| Compound | Space group | Case | Method | Remark | Result | lab value |
|---|---|---|---|---|---|---|
| wurtzite GaP | - | - | DFT-PBEsol | - | formation energy -0.38 eV/atom | GaP (F-43m): formation enthalpy -24 kcal/mol (298 K) |
| orthorhombic VCrO2Cl2 | Pmm2, no. 25 | freestanding sheet, 2L | LDA+U | - | computed band gap 0.85 eV | - |
| orthorhombic TiNiGeV | Pmn2_1, no. 31 | (100) slab, t_film = 6.3 Å | optB86b-vdW | doubtful: it includes the strain energy of another functional's geometry | surface energy 2.02 J/m2 | - |
| rhombohedral ordered Mg0.5Zn0.5O | R-3m, no. 166 | (11-20) slab, t_film = 7.6 Å | DFT-HSE06 | - | ionization potential 5.69 eV | - |
| orthorhombic ordered Sn0.5Ge0.5S | Pmc2_1, no. 26 | freestanding sheet, number of layers: 1 | rVV10 | - | mean distance to the nearest neighbour 2.512 Å; height between the outermost atoms 2.763 Å; lattice constant a 3.923 Å; lattice constant b 4.360 Å | - |
| triclinic ordered Mg0.625Zn0.375O | P-1, no. 2 | neutral magnesium-on-zinc antisite defect (MgZn) (site 1 of 2), cell size N_atoms = 32 | DFT-PBE | - | mean outward shift of the defect site's first shell of neighbours -0.030 Å; largest shift of a host atom 0.033 Å | - |
| R8 Si | - | (10-11) slab, hydrogen-terminated film, 19.6 Å thick | DFT-PBEsol | - | distance between the film's outermost nuclei other than H 18.60 Å; shortest distance between two atoms other than H 2.323 Å | - |
| BaCa2F6 | Immm | - | PBE+D3 | doubtful | hole mass (harmonic mean over directions) 3.258 m_e | - |
| trigonal ordered GaSe0.5S0.5 | P-3m1, no. 164 | freestanding sheet, 3L | PBE+D3(BJ) | doubtful | electron affinity 4.10 eV | - |
| rhombohedral PbBrI | R3m, no. 160 | freestanding sheet, number of layers: 1 | vdW-DF-cx | doubtful | ionization potential 6.65 eV | - |
| HgTe | F-43m | (110) surface, 11.8 Å film | optB88-vdW | - | electron affinity 4.51 eV | HgTe (F-43m): electron affinity 5.5 eV |
| Al2AsPO8 | I-4 | Hg substituting for Al, 1 in 4 | DFT (LDA) | doubtful: it includes the strain energy of another functional's geometry | substitution energy 9.19 eV | - |
| monoclinic Cu2GeS3 | - | (010) slab, t_film = 17.0 Å | DFT (LDA) | - | ionization potential 5.30 eV | - |
| orthorhombic ordered BaZr0.5Ti0.5O3 | Pmm2, no. 25 | - | DFT-PBEsol | - | lattice constant a 4.091 Å; lattice constant b 8.085 Å; lattice constant c 4.149 Å | - |
| monoclinic B12P6As3BiSb2 | Pm, no. 6 | neutral boron vacancy defect (VB) (site 7 of 9), 24-atom host supercell, chemical potentials taken from the elemental phases | PET-MAD-S 1.6 (machine-learned potential) | - | formation energy 1.00 eV | - |
| hexagonal SiC | P-6m2, no. 187 | freestanding sheet, number of layers: 1 | rev-vdW-DF2 | - | computed band gap 2.50 eV | bulk SiC (α, P63mc): band gap 3.03 eV (0 K, indirect) |
| hexagonal WO2 | P6_3/mmc, no. 194 | freestanding sheet, 2L | DFT-PBE | - | computed band gap 1.22 eV | - |
| trigonal B3P2Sb | P3m1, no. 156 | (11-20) slab, t_film = 10.2 Å | DFT-PBE | - | surface energy 1.12 J/m2 | - |
| monoclinic ordered InP0.6As0.4 | Cm, no. 8 | - | PBE+D3(BJ) | - | computed gap between filled and empty levels 0.100 eV | - |
| monoclinic HfSSe | P2_1/m, no. 11 | - | PBE+D3(BJ) | - | volume 23.0 Å³/atom | - |
| hexagonal HfN | P6_3/mmc, no. 194 | (10-10) slab, t_film = 10.9 Å | DFT (LDA) | doubtful: it includes the strain energy of another functional's geometry | surface energy 2.61 J/m2 | - |
| rhombohedral CdCl2 | R-3m, no. 166 | - | r2SCAN+D4 | - | volume 25.1 Å³/atom | volume 24.94 Å³/atom (diffraction) |
| rhombohedral ordered LiTa0.5Nb0.5O3 | R3, no. 146 | - | SevenNet-0 (machine-learned potential) | - | formation energy -2.63 eV/atom | - |
| rhombohedral YAlN2 | R3m, no. 160 | (11-20) slab, t_film = 5.1 Å | SevenNet-0 (machine-learned potential) | - | surface energy 0.87 J/m2 | - |